Simulation summary

formula	symmetry	experiment	theory	volume [Å³ per atom]
SrCa₂LaCu	P4/mmm	-	r2SCAN	38.7
MgCu2In2	Pmmn	-	r2SCAN	18.4
K₇(O₂)₆Cl	R3̄	-	r2SCAN	17.2
Sc₄Ge₂C	I4/mmm	-	r2SCAN	19.0
Mn₂Fe₃Al₃	Immm	-	r2SCAN	13.1
Y₃Au₂Ga	P4/mmm	-	r2SCAN	23.0
La₄Ru₂In	P1	-	r2SCAN	29.2
hexagonal TcOF₄	-	volume 15.43 Å³/atom (diffraction)	r2SCAN+rVV10	14.8